First-principles data

compound  space group  observed  functional  shear modulus [GPa]  elastic modulus (E) [GPa]
Cu2SiS3  Cmc21  -  r2SCAN+rVV10  40  104
TiTaNi6  P-6m2  -  r2SCAN  97  256
TiBe  Pm-3m  -  r2SCAN+rVV10  84  208
tetragonal Ca₂PdAg  P4/mmm  -  r2SCAN  22  58
monoclinic CuHgInTe₃  Cm  -  r2SCAN+rVV10  18  48
Sr5Ta4O15  P-3c1  -  r2SCAN  66  170
tetragonal YZr₂N₃  I4/mmm  -  r2SCAN+rVV10  162  394
orthorhombic CoTe₂O₅  Pnma  -  r2SCAN+U  24  62
trigonal ZrTi₃In₂N₂  P3m1  -  r2SCAN  97  239
hexagonal ThRu₃B₂  P6/mmm  -  r2SCAN  110  286
orthorhombic BaMn₂O₃  Immm  -  r2SCAN  49  130
orthorhombic TaCuAl  Amm2  -  r2SCAN  112  280
cubic Li₂IrIn  F-43m  -  PBEsol  30  81
rhombohedral Li₆UPd₁₂  R-3  -  r2SCAN  31  85
triclinic Bi₃RuTa₁₂O₃₆  P1  -  r2SCAN  74  179
rhombohedral Ru₅Ir₄  R-3m  -  r2SCAN  223  553
orthorhombic YAsTe  Pnma  -  r2SCAN+D4  47  116
rhombohedral Ge₂P₂S₆  R-3  -  r2SCAN+rVV10  8  21
bixbyite yttrium oxide  -  shear modulus 66.3 GPa (single crystal, 295 K, Brillouin spectroscopy), Young's modulus 176 GPa (polycrystal, compiled measured moduli)  r2SCAN  66  173
orthorhombic MgCd₂S₃  Cmc2₁  -  r2SCAN+rVV10  17  47
trigonal KPd₂Se₃  P-3m1  -  r2SCAN  12  30
cubic Mg₄Rh₇Ge₆  Im-3m  -  r2SCAN  59  157
rhombohedral lithium hexafluoroantimonate (LiSbF₆)  R-3  -  r2SCAN+rVV10  24  56
orthorhombic V₂RuPt  Cmmm  -  r2SCAN  122  314